crystal  symmetry  system  method  result  experiment
cubic sodium antimonide  -  +0.75% biaxial strain parallel to (001)  N12-SX  computed minimum direct band gap 0.894 eV  unstrained Na3Sb (α, P63/mmc): band gap 1.1 eV
Li2TlPO4  I-42m  -  DSH  computed minimum direct band gap 5.812 eV  -
orthorhombic CaMgO₂  Pmmn, No. 59  -  DFT-PBEsol  volume 11.5 A^3/atom  -
cubic indium nitride  F-43m, No. 216  +1.6% biaxial strain parallel to (001)  PET-OMat-S+D3(BJ) (machine-learned potential)  volume 15.9 A^3/atom  unstrained InN (P63mc): volume 15.39 Å³/atom (diffraction)
In2S3  R-3c  -3% biaxial strain in the (11-20) plane  DFT (r2SCAN)  E(ε) − E(0) 15.67 meV per atom; mean biaxial stress (tension positive) -3.869 GPa  -
orthorhombic GaRuZn  Pmmm, No. 47  using the MgRuGa cell parameters  SevenNet-l3i5 (machine-learned potential)  lowest q = 0 optical phonon frequency ν_opt (minus sign if imaginary) 54.35 cm^-1  -
CsRbCa2Sb2  P4mm  on the lattice of CsRbCa2Bi2  hybrid DFT (HSE06)  computed minimum direct band gap 2.115 eV  -
trigonal IrAgRb₂Cl₆  P-3m1, No. 164  -  PET-OMat-S (machine-learned potential)  ΔE_f -1.27 eV per atom  -